First-principles data

* Mo1 Nb2 V1 in Fm$\bar{3}$m, No. 225: BLYP average volume per atom 17.0 Å³/atom
* C4 Hf1 Ti2 W1 in Pmmm, No. 47: r2SCAN+SOC heat of formation -0.81 eV per atom
* Sc2Rh3Ge in R-3m: DFT-PBEsol lowest ω$_{opt}$(Γ) (< 0 if imaginary) 21.50 cm-1, basal-plane resistivity due to electron-phonon scattering at 300 K 75.11 micro-ohm cm, phonon resistivity ρ$_{ph}$ parallel to c at T = 300 K 21.52 micro-ohm cm, electron-phonon interaction constant lambda 0.741, electronic mean free path at T = 300 K 3.237 nm
* Cd2 S1 Se4 Te1 Zn4 in P1, No. 1: DFT-r2SCAN maximum phonon frequency at Γ (simulation cell) 301.1 cm-1
* Ti4Ru3Al in Pmmm: optB88-vdW near-Fermi-level density of states (DOS, window half-width ≈ 0.2 eV) 0.514 states/eV per atom
* Cu1 V5 in Cmmm, No. 65: DFT-HSE06 θ$_{D}$ from the mean sound velocity 364.6 K
* As1 Ca1 Cl1 Hg1 in R$\bar{3}$m, No. 166: PET-OMAD-S+D3(BJ) (machine-learned potential) bulk modulus K 50 GPa
* Pb5SSe2Te2 in R3m: PET-OMat-S (machine-learned potential) (remark: without LO-TO splitting) highest-frequency Γ mode without LO–TO splitting 187 cm-1
* Br1 Cs1 K2 O1 in P4/mmm, No. 123: GAM lowest ω$_{opt}$(Γ) (< 0 if imaginary) -35.13 cm-1
* Pd1 Ta1 in P4/nmm, No. 129: DFT-PBEsol (remark: without LO-TO splitting) highest-frequency Γ mode without LO–TO splitting 196 cm-1
* O1 Zn1 Zr3 in Pm$\bar{3}$m, No. 221: BEEF-vdW average volume per atom 17.6 Å³/atom
* Mn in R-3m, at 5 GPa: DFT-HSE06 average volume per atom 10.0 Å³/atom [lab value: Mn (I-43m) at ambient pressure: volume 12.20 Å³/atom (diffraction)]
* In1 Pd2 Zr1 in Fm$\bar{3}$m, No. 225: DFT-HSE06 (remark: without LO-TO splitting) highest-frequency Γ mode without LO–TO splitting 167 cm-1
* Fe3 Ir1 Sc2 in R$\bar{3}$m, No. 166: DFT-r2SCAN (remark: doubtful) bulk modulus K 144 GPa
* Fe1 Ru1 Sn1 Zr1 in F$\bar{4}$3m, No. 216, +2.4% uniaxial strain along [110]: DFT-r2SCAN crystallographic density D$_{x}$ 9.478 g/cm³, mean nearest-neighbor separation 2.723 angstrom, minimum first-shell coordination distance d$_{min}$ of Ru 2.728 angstrom, longest Ru–X distance (X = first-shell neighbor) 2.780 angstrom, average Poisson strain -0.585 %
* SrYAu2Zn2 in P-3m1: DFT-HSE06 near-Fermi-level density of states (DOS, window half-width ≈ 0.2 eV) 0.463 states/eV per atom
* Au1 Hf1 Ti1 in P$\bar{3}$m1, No. 164: DFT-HSE06 near-Fermi-level density of states (DOS, window half-width ≈ 0.2 eV) 0.667 states/eV per atom
* Sc2InAlN4 in P4mm, +2.25% biaxial strain in the (001) plane: DFT-HSE06 cell length a 3.233 angstrom, c 8.668 angstrom, crystallographic density D$_{x}$ 5.273 g/cm³, mean nearest-neighbor separation 2.099 angstrom, minimum first-shell coordination distance d$_{min}$ of In 2.144 angstrom, longest In–X distance (X = first-shell neighbor) 2.289 angstrom
* Ca1 Cd1 Cl1 I1 O2 Pb1 in Cm, No. 8: DFT-r2SCAN (remark: without LO-TO splitting) highest-frequency Γ mode without LO–TO splitting 496 cm-1
* Ba1 In1 Pd1 in P$\bar{6}$m2, No. 187: DFT-r2SCAN cell length a 4.706 angstrom, c 4.758 angstrom, crystallographic density D$_{x}$ 6.523 g/cm³, mean nearest-neighbor separation 3.015 angstrom
* Al2 V1 Zr1 in P4/mmm, No. 123, on the lattice of TiVAl2: DFT-r2SCAN (remark: doubtful) basal-plane resistivity due to electron-phonon scattering at 300 K 16.00 micro-ohm cm
* C1 Cr1 in Fm$\bar{3}$m, No. 225: DFT-PBEsol net magnetization 0.35 μ_B/atom
* BaGa6 in P4/mmm: HSEsol near-Fermi-level density of states (DOS, window half-width ≈ 0.2 eV) 0.321 states/eV per atom
* Mg1 Te1 in Fm$\bar{3}$m, No. 225: DFT-PBEsol ν$_{H}$ 0.230, longitudinal sound speed in the polycrystalline material 4.394 km s⁻¹, speed of sound (shear waves, polycrystal) 2.602 km s⁻¹, θ$_{D}$ from the mean sound velocity 290.6 K
* Ni2 Sn3 in P$\bar{3}$m1, No. 164: DFT (LDA) (remark: doubtful: it includes the strain energy of another functional's geometry) heat of formation -0.10 eV per atom
* Fe1 Ni1 Pt2 in P4/mmm, No. 123: MACE-MPA-0 (machine-learned potential) (remark: without LO-TO splitting) highest-frequency Γ mode without LO–TO splitting 207 cm-1
* Co2 Sb1 Si1 Y1 in I4mm, No. 107: DFT-PBEsol lowest ω$_{opt}$(Γ) (< 0 if imaginary) 136.5 cm-1
* Al1 In6 P6 Sb1 in R3m, No. 160: DFT-PBEsol lowest ω$_{opt}$(Γ) (< 0 if imaginary) 24.20 cm-1
* Ta3In in P4/mmm: r2SCAN+SOC average volume per atom 18.7 Å³/atom
* Ag1 Ga1 Hg2 O4 in I$\bar{4}$2m, No. 121: DFT-r2SCAN average volume per atom 15.5 Å³/atom
* Al1 Mg4 Sn1 in P4/mmm, No. 123: DFT-HSE06 lowest ω$_{opt}$(Γ) (< 0 if imaginary) 101.0 cm-1
* C16 Zr$_{2}$Ni: DFT-HSE06 heat of formation -0.28 eV per atom [lab value: formation enthalpy -93.61 kJ/mol (298 K, direct synthesis calorimetry)]